Simulation summary

When W₂GaC (R3̄m) is calculated with DFT-r2SCAN (remark: doubtful: the cell is unstable against strain in DFT), the C11 is 197.0 GPa, the C12 is 297.3 GPa, the C13 is 180.3 GPa, the C33 is 413.1 GPa and the C44 is -177.7 GPa.
We ran MACE-MPA-0 (machine-learned potential) on FeCdGe2As4 (I-4) and found that its K0 is 52 GPa.
We ran DFT (LDA) on Pb₂Se₃ (R3̄m) and found that its DOS within ~0.2 eV of EF is 0.530 states/eV per atom.
When Ru₂CuAl (P4/mmm) is calculated with DFT-PBEsol, the C13 is 194.6 GPa, the C33 is 306.9 GPa, the C44 is 173.4 GPa, the Hill-averaged Poisson ratio is 0.295, the longitudinal sound velocity vl (polycrystalline) is 6.322 km s⁻¹ and the vt (polycrystal) is 3.406 km s⁻¹.
We ran DFT (LDA) on CoNi₃Se₄ (P4̄3m) (-0.5% biaxial strain parallel to (110)) and found that its cell volume per atom is 17 Å³/atom.
When Cs₂LiYI₆ (Fm3̄m) is calculated with DFT-HSE06, the lattice parameter along the a axis is 12.03 angstrom, the D_calc is 4.287 g cm⁻³, the mean nearest-neighbour (NN) spacing is 3.254 angstrom, the d_min(Y–first shell) is 3.011 angstrom and the longest Y bond length in the first coordination shell is 3.011 angstrom.
We ran DD-RSH-CAM on CI₃F₃Si (C2/m) (at a pressure of 4.5 GPa) and found that its calculated Eg (direct) is 4.639 eV.
When MgSn3C4N8 (R-3m) is calculated with DFT-HSE06, the K0 is 70 GPa.
When Zr₄FeNiBi₂ (Pm) is calculated with DFT-HSE06, the DOS within ~0.2 eV of EF is 0.514 states/eV per atom.
When InGa₄PSb₄ (I4̄) is calculated with DFT-HSE06, the enthalpy of formation is -0.3 eV/atom.
When ZrMo2O8 (P-3m1) is calculated with rev-vdW-DF2, the cell volume per atom is 16 Å³/atom. When ZrMo2O8 (C2/c) is measured, the volume is 13.00 Å³/atom (diffraction).
We ran OFR2 on Pd₃AuSn₆ (R3̄m) (remark: doubtful: it includes the strain energy of another functional's geometry) and found that its enthalpy of formation is -0.4 eV/atom.
When WMnFeGa (P4̄2m) is calculated with MACE-MPA-0 (machine-learned potential), the cell volume per atom is 13 Å³/atom.
When Mo₂V₂C₃ (R3m) is calculated with DFT-PBEsol, the DOS within ~0.2 eV of EF is 0.572 states/eV per atom.
We ran rigid-ion Morse (force field) on SiO₂ (C2/m) and found that its cell volume per atom is 19 Å³/atom. As measured, SiO2 (C2/m) has a volume of 19.57 Å³/atom (30 K, diffraction).
When MnRu₅Ga₄ (P4/mmm) (same cell size and shape as MnCo₅Ga₄) is calculated with HSEsol, the magnetic moment is 0.2 μB per atom.
We ran MACE-MPA-0 (machine-learned potential) on LiLuCl4 (I41/a) and found that its cell volume per atom is 23 Å³/atom.
When 1T-SnSe₂ (+0.75% biaxial strain parallel to (101̄0)) is calculated with rev-vdW-DF2 (remark: doubtful: the gap is so narrow that the bands may be inverted), the me* is 0.27 m0. In experiments on unstrained SnSe2 (trigonal, P-3m1), the electron mass is 2.9 m_e (density-of-states).
When Sc₃VC₂P₂ (P3̄m1) is calculated with DFT-PBEsol, the lowest Γ-point phonon frequency excluding acoustic modes (imaginary reported as negative) is 68.38 cm-1.
We ran PBEsol+DMFT on RuTi₂O₆ (P312) (same cell size and shape as TaTi₂O₆) and found that its largest persistent d-electron local moment in the paramagnet is 1.645 μ_B and its maximum equal-time d-shell moment is 2.050 μ_B.
We ran DFT (LDA) on Cd₂Pb (Fm3̄m) (remark: without LO-TO splitting) and found that its top zone-centre optical mode is 99 cm-1.
When Sc₅SiTe₄ (I4/m) is calculated with DFT-PBEsol, the enthalpy of formation is -1.1 eV/atom.
When Al₇As₄Sb₃ (R3) ([0001] axis strained uniaxially by +2.4%) is calculated with DD-RSH-CAM, the calculated Eg (direct) is 2.224 eV.
When Mn (Im-3m) (at 10 GPa) is calculated with DFT (LDA), the calculated E_gap is 0.0 eV. In experiments on Mn (phase not stated) at ambient pressure, the band gap is 0 eV (a metal, no gap).